Calculated properties

evGW0 run on c-Si, at the r2SCAN geometry finished: theoretical Eg = 1.38 eV; vs experimental value: band gap 1.12 eV (adamantine, 300 K)
HSE06 hybrid DFT run on hexagonal K₃SmGa₃B₁₂S₁₂I in P6₃22, no. 182, at the r2SCAN geometry (remark: 4f levels left out) finished: theoretical Eg = 3.45 eV; vs experimental value: optical gap 2.35 eV (diffuse reflectance)
optB88-vdW run on tetragonal BaCuTeF in P4/nmm, no. 129 finished: theoretical Eg = 1.00 eV; vs experimental value: band gap 2.3 eV (P4/nmm, 298 K, bulk)
DD-r2SCANH run on monoclinic Tl₂Te₃ in Cc, no. 9, at the r2SCAN+rVV10 geometry (remark: without spin–orbit coupling, which may invert its bands) finished: theoretical Eg = 0.70 eV; vs experimental value: Tl2Te3 (C2/c): band gap 0.7 eV
CAM-B3LYP run on KY(TeO3)2 in Pnma, on the r2SCAN structure finished: theoretical Eg = 7.24 eV
HSE06 hybrid DFT run on monoclinic CuHg(SeO₃)₂ in P2₁/c, no. 14 finished: theoretical Eg = 3.86 eV
DFT (PBE) run on orthorhombic GdFeO₃ finished: theoretical Eg = 0.61 eV; vs experimental value: band gap 2.18 eV (powder, UV-vis diffuse reflectance)
LAK run on chalcopyrite CuInSe2 in I-42d finished: theoretical Eg = 0.16 eV; vs experimental value: band gap 1.04 eV (chalcopyrite, single crystal, 300 K, spectroscopic ellipsometry)
G₀W₀@r2SCAN, plus r2SCAN's shift by spin-orbit coupling run on δ-NaAsSe₂, at the r2SCAN+rVV10 geometry finished: theoretical Eg = 1.98 eV; vs experimental value: NaAsSe2 (Pc): band gap 1.75 eV (powder, optical absorption edge)
vdW-DF3-opt2 run on cubic Rb₂TeI₆ in Fm3̄m, no. 225 finished: theoretical Eg = 1.00 eV; vs experimental value: Rb2TeI6 (P4/mnc): optical gap 1.43 eV (optical)
DFT (PBE) run on orthorhombic AgIO₃ in Pca2₁, no. 29 finished: theoretical Eg = 2.32 eV; vs experimental value: band gap 3.4 eV (approximate value)
DFT (PBEsol) run on orthorhombic ZrI₃ in Pmmn, no. 59 finished: theoretical Eg = 0.00 eV